compound & symmetry & system & method & remark & volume [Å³ per atom] & experiment \\
\hline
fcc Fe & Fm-3m & - & LDA & not the ground state; doubtful & 9.7 & volume 11.58 Å³/atom (diffraction) \\
ordered MoS$_{0.5}$Se$_{1.5}$ & Pmn2$_{1}$ & - & r²SCAN+D3(BJ) & - & 19.8 & - \\
F$_{12}$Fe$_{4}$KLi$_{3}$ & Pm & - & PBE+U & - & 12.3 & - \\
Co$_{2}$Fe$_{3}$O$_{5}$ & R$\bar{3}$m & -1.5% axial strain in the [0001] direction & PBEsol & - & 9.4 & - \\
CO2 & P6222 & at 9 GPa & PBEsol & - & 7.8 & CO2 (Pa-3) at ambient pressure: volume 14.82 Å³/atom (150 K, diffraction) \\
AgMo & Cmmm & - & PW91 & - & 16.5 & - \\
ordered Ge$_{0.25}$Sn$_{0.75}$O$_{2}$ & Cmmm & - & PBEsol & - & 11.5 & - \\
PdSSe & Pca2$_{1}$ & - & rev-vdW-DF2 & - & 20.3 & - \\
AsRuSb & Pmn2$_{1}$ & -2% isotropic strain within the (010) plane & PET-OMat-S (machine-learned potential) & - & 18.9 & - \\
CdO$_{4}$Pb$_{2}$Zn & I4mm & - & r²SCAN+rVV10 & - & 17.2 & - \\
NiOsCl6 & C2 & - & PBE+D3(BJ) & - & 22.1 & - \\
BN$_{2}$Sb & Pmmn & under an applied pressure of 3 GPa & rev-vdW-DF2 & - & 11.2 & - \\
rock-salt sodium bromide & Fm$\bar{3}$m & - & r²SCAN+D4 & - & 25.6 & volume 26.64 Å³/atom (diffraction) \\
WS$_{2}$ (tungsten(IV) sulfide) & P6$_{3}$/mmc & - & PBE+D3(BJ) & - & 17.4 & volume 17.68 Å³/atom (diffraction) \\
B$_{2}$InN$_{2}$Sb & P3m1 & under an applied pressure of 3 GPa & r²SCAN+D3(BJ) & - & 11.7 & - \\
V5CN4 & I4/m & - & GFN1-xTB (tight binding) & - & 8.4 & - \\
BaFe$_{2}$LaO$_{6}$ & Fm$\bar{3}$m & moments aligned ferromagnetically & PBEsol & - & 11.6 & - \\
CGeSiSn & Cm & +1.5% isotropic strain within the (001) plane & LDA & - & 17.9 & - \\
Al$_{4}$As$_{2}$PSb & R3m & - & PBE & - & 24.4 & - \\
Co$_{2}$HfSi$_{2}$V & Pmc2$_{1}$ & - & SevenNet-0 (machine-learned potential) & - & 13.3 & - \\
TiO2-II & Pbcn & +2% uniaxial strain along [010] & PBEsol & - & 10.2 & unstrained TiO2 (P42/mnm): volume 10.39 Å³/atom (300 K, diffraction) \\
NbOS & Cmmm & under an applied pressure of 3 GPa & LDA & - & 14.7 & - \\
YScInN3 & I4mm & - & PET-OMat-S+D3(BJ) (machine-learned potential) & - & 12.9 & - \\
NaInSe2 & R-3m & +2.4% uniaxial strain along [1-100] & PBEsol & - & 24.1 & unstrained NaInSe2 (R-3m): volume 23.79 Å³/atom (diffraction) \\